Crystal & Symmetry & Case & experiment & Theory & Remark & Volume [Å³/atom] \\
\hline
cubic SrF2 & Fm-3m & -2.4% biaxial strain in the (001) plane & unstrained SrF2 (Fm-3m): volume 16.26 Å³/atom (diffraction) & LDA & - & 14.9 \\
TiSiO4 & F-43m & - & - & MACE-MPA-0 (machine-learned potential) & doubtful: the cell's symmetry or starting geometry may have kept it from a lower structure & 20.9 \\
delafossite CuAlO2 & R-3m & - & volume 10.04 Å³/atom (diffraction) & BLYP & - & 10.7 \\
half-Heusler HfPtGe & - & - & - & PBEsol & - & 19.0 \\